Q: What does DFT (PBEsol) give for the (10-11) surface of Ba2Ag6In (space group P-3m1) (8.2 Å film)?
A: The work function is 3.36 eV.

Experimentally, bulk SrAlSiH (P3m1) has a band gap of 0.63 eV (powder, optical absorption).
Q: What does DFT (PBEsol) give for the (11-20) surface of SrAlSiH (space group P3m1) (16.8 Å film)?
A: The computed band gap is 0.55 eV.

Experimentally, Ga0.5In0.5Sb (alloy, F-43m) has a band gap of 0.43 eV.
Task: estimate the DFT (r2SCAN) result for InGaSb2 (space group P3m1).
Answer: computed band gap 0.00 eV

Task: estimate the vdW-DF-cx result for v_{Ba}^× (14-fold site) in Ba3Al5 (space group P63/mmc) (32-atom supercell).
Answer: density of states within about 0.4 eV of the Fermi level 0.531 states/eV per atom

Q: What does hybrid DFT (HSE06) give for Pb_{Sn} in BaAu2SnS4 (space group C2221) (1 of 4 replaced)?
A: The lattice constant a is 6.686 Å, the lattice constant b is 11.29 Å, the lattice constant c is 11.26 Å, the mean distance from the doped site to its 4 nearest neighbours is 2.529 Å and the change in volume per atom is 0.360 %.

Q: What does DFT (LDA) give for MgPb3S4 (space group R-3m) (remark: doubtful: it includes the strain energy of another functional's geometry)?
A: The formation energy is -0.90 eV/atom.

Q: What does optB88-vdW give for RbSeS2 (space group P1)?
A: The volume is 30.0 Å³/atom.

Q: What does PET-OMat-S (machine-learned potential) give for v_{S}^× (site 2 of 3) in TaMoS3Te (space group Imm2) (24 atoms per supercell, pure elements as reference) (remark: doubtful: it includes the strain energy of another functional's geometry)?
A: The formation energy is 3.02 eV.

Task: estimate the DFT (r2SCAN) result for the (11-20) surface of Nb2CuCS2 (space group P3m1) (5.0 Å slab).
Answer: computed band gap 0.00 eV

Task: estimate the DFT (PBEsol) result for the (11-20) surface of KMgSbCl6 (space group P312) (10.0 Å film).
Answer: ionization potential 6.93 eV

Q: What does DFT (r2SCAN) give for the (100) surface of CaLa2Ru (space group C2/m) (6.3 Å film)?
A: The work function is 2.70 eV.

Task: estimate the DFT (PBEsol) result for Zr substituting for Ta in TaIrSi (space group Pnma) (1 in 8).
Answer: substitution energy -0.94 eV

Q: What does r²SCAN+rVV10 give for v_{N}^× (next to 4 Ti and 2 Zr) in HfZr3Ti4N4 (space group Pm) (24 atoms per supercell, pure elements as reference)?
A: The formation energy is 4.70 eV.

Task: estimate the rev-vdW-DF2 result for H_{i}^× in carbon (space group P6/mmm) (72-atom supercell).
Answer: computed gap between filled and empty levels 0.000 eV

Q: What does MGGAC give for the (001) surface of Al2V2O7 (space group C2/c) (14.5 Å slab)?
A: The magnetic moment is 0.18 μB/atom.

Q: What does r²SCAN+D3(BJ) give for a sheet of Sn4PtS10 (space group C2/m) (1 layer)?
A: The electron affinity is 4.84 eV.

Q: What does BEEF-vdW give for the (110) surface of TiMn2Sb (space group Fm-3m) (4.2 Å slab) (remark: doubtful)?
A: The magnetic moment is 0.78 μB/atom.

Task: estimate the HSE12 result for the (10-10) surface of Sc6IrSb2 (space group P-62m) (19.8 Å slab).
Answer: work function 3.11 eV

Q: What does HSEsol+SOC give for a thin film exposing the (001) face of Au2Cu3 (thickness ≈ 15 Å, Li substituted for the outermost Au) (remark: doubtful)?
A: The density of states within about 0.2 eV of the Fermi level is 0.243 states/eV per atom.

Q: What does DFT (LDA) give for Se_{Te} in palladium monotelluride (space group R-3m) (1 of 14 replaced)?
A: The density of states within about 0.4 eV of the Fermi level is 0.514 states/eV per atom.

Q: What does DFT (PBEsol) give for MgCd3Se4 (space group P-43m)?
A: The computed band gap is 0.98 eV.

Task: estimate the DFT (PBEsol) result for V8Ga2PbSi (space group I4/mmm).
Answer: volume 14.0 Å³/atom

Measurements on BP (F-43m) find a band gap of 2.0 eV (300 K).
Task: estimate the DSH result for zinc-blende boron phosphide (space group F-43m).
Answer: computed widest gap near the Fermi level 2.040 eV and computed gap between filled and empty levels 2.040 eV

Task: estimate the DFT (r2SCAN) result for Mo_{W} in TiWP2 (space group P-3m1) (1 of 9 replaced).
Answer: substitution energy -0.45 eV